| compound | symmetry | case | experiment | method | remark | result |
|---|---|---|---|---|---|---|
| InPd2Pu2 | P4/mbm | - | - | PBEsol | not the ground state; doubtful | cell parameter along the c axis 3.910 Å |
| OsSn2 | I4/mcm | +1.5% [100] uniaxial strain | - | r²SCAN | - | cell parameter along the c axis 5.717 Å; density 11.88 g/cc; mean NN distance 2.813 Å; shortest Os nearest-neighbour distance 2.813 Å; maximum distance from Os to its first-shell neighbors 2.861 Å; mean transverse normal strain -0.407 % |
| CNNb2 | P-3m1 | +0.75% (10-10) biaxial strain | - | r²SCAN | - | cell parameter along the c axis 16.56 Å; density 7.963 g/cc; mean NN distance 2.202 Å; shortest C nearest-neighbour distance 2.170 Å; maximum distance from C to its first-shell neighbors 2.254 Å; relative change in the (10-10) interplanar spacing -0.461 % |
| Co3Fe2Mn5 | P4/mmm | +2% (100) biaxial strain | - | PBEsol | - | cell parameter along the c axis 14.28 Å; density 8.428 g/cc; mean NN distance 2.429 Å; shortest Fe nearest-neighbour distance 2.418 Å; maximum distance from Fe to its first-shell neighbors 2.425 Å; relative change in the (100) interplanar spacing -2.221 % |
| CrPd6In | P4/mmm | +0.5% uniaxial strain along [100] | - | PBEsol | - | cell parameter along the c axis 7.816 Å; density 11.22 g/cc; mean NN distance 2.711 Å; shortest Cr nearest-neighbour distance 2.693 Å; maximum distance from Cr to its first-shell neighbors 2.761 Å; mean transverse normal strain -0.206 % |
| Bi2O6Sr | P-31m | +1% [11-20] uniaxial strain | unstrained Bi2O6Sr (P-31m): a = 5.541, c = 5.34 Å (diffraction) | r²SCAN | - | cell parameter along the c axis 5.351 Å; density 6.873 g/cc; mean NN distance 2.167 Å; shortest O nearest-neighbour distance 2.117 Å; maximum distance from O to its first-shell neighbors 2.126 Å; mean transverse normal strain -0.386 % |
| Ge2Ni2U | I4/mmm | +2% (100) biaxial strain | unstrained Ge2Ni2U (I4/mmm): a = 4.106, c = 9.464 Å (diffraction) | PBEsol | - | cell parameter along the c axis 9.783 Å; density 10.64 g/cc; mean NN distance 2.486 Å; shortest Ge nearest-neighbour distance 2.339 Å; maximum distance from Ge to its first-shell neighbors 2.464 Å; relative change in the (100) interplanar spacing -2.449 % |
| chalcopyrite ZnGeAs2 | I-42d | +2.4% uniaxial strain along [100] | unstrained ZnGeAs2 (chalcopyrite, I-42d): a = 5.672, c = 11.153 Å (298 K), density 5.32 g/cm³ | HSE06 | - | cell parameter along the c axis 11.13 Å; density 5.210 g/cc; mean NN distance 2.453 Å; shortest As nearest-neighbour distance 2.443 Å; maximum distance from As to its first-shell neighbors 2.479 Å; mean transverse normal strain -0.695 % |
| TaNbMo8 | P4/m | +0.5% biaxial strain in the (100) plane | - | r²SCAN | - | cell parameter along the c axis 3.190 Å; density 10.69 g/cc; mean NN distance 2.737 Å; shortest Ta nearest-neighbour distance 2.772 Å; maximum distance from Ta to its first-shell neighbors 2.788 Å; relative change in the (100) interplanar spacing -0.496 % |
| C4H8N2O4 | C2/m | at a pressure of 2 GPa | C4H8N2O4 (C2/m): a = 8.205, b = 10.506, c = 4.146 Å (X-ray diffraction, on the paper's own axes) | HSE06+D3 | doubtful: two programs disagree under rVV10 | cell parameter along the c axis 3.942 Å |